First-principles data

We ran GGA-PBE on Ba2MnCrO6 [P4/mmm] and found that its volume is 12.4 Å³ per atom.
We ran GFN1-xTB (tight binding) on ordered Sn0.1Si0.9 [Cm, monoclinic] and found that its volume is 22.7 Å³ per atom.
We ran r²SCAN on tetragonal barium titanate [P4mm, tetragonal] (under biaxial strain of +1.2% in the (110) plane) and found that its energy relative to the unstrained cell is 3.103 meV/atom and its mean in-plane stress, positive in tension is 3.116 GPa.
We ran PBE+D3(BJ) on cesium hexafluorobismuthate [R-3, rhombohedral] and found that its mean electron mass is 1.02 electron masses.
When scandium tantalate [C2/c, monoclinic] is calculated with r2SCAN+D3(BJ), the energy of formation is -3.47 eV per atom.
When ZnNiSi2O6 [C2/c] is calculated with PET-OMat-S (machine-learned potential), the lowest optical phonon at the zone centre (negative if imaginary) is 93.43 cm⁻¹.
When a freestanding sheet of ordered MoS0.5Se1.5 (uniaxially strained by +3% along a shortest lattice vector, transverse dimensions unchanged) is calculated with HSE06@PBE, the computed smallest direct gap is 1.975 eV.
When FeH2MnO4 [Pmc21, orthorhombic] (pressurized to 4 GPa) is calculated with SevenNet-0 (machine-learned potential), the volume is 8.5 Å³ per atom.
We ran GGA-PBE on yttrium niobate [P-4m2, tetragonal] and found that its volume is 11.7 Å³ per atom. As measured, YNbO4 (C2/c) has a volume of 12.22 Å³/atom (diffraction).
We ran PET-OMat-S (machine-learned potential) on Co3AgCuIn [P-6m2] (at 2.5 GPa) and found that its volume is 13.8 Å³ per atom.
We ran GGA-PBEsol on CrMnS4 [Cmmm] (remark: not the ground state) and found that its density of states within about 0.2 eV of the Fermi level is 0.748 states/eV per atom, its spin polarisation near the Fermi level is 45.84 % and its largest spin moment on one atom is 2.592 μB.
When GaSb2 [Pa-3, cubic] is calculated with GGA-PBE, the density is 6.392 g/cm³, the mean distance to the nearest neighbour is 2.862 Å, the lattice constant a is 6.879 Å and the mean distance from the Ga site to its 6 nearest neighbours is 2.862 Å.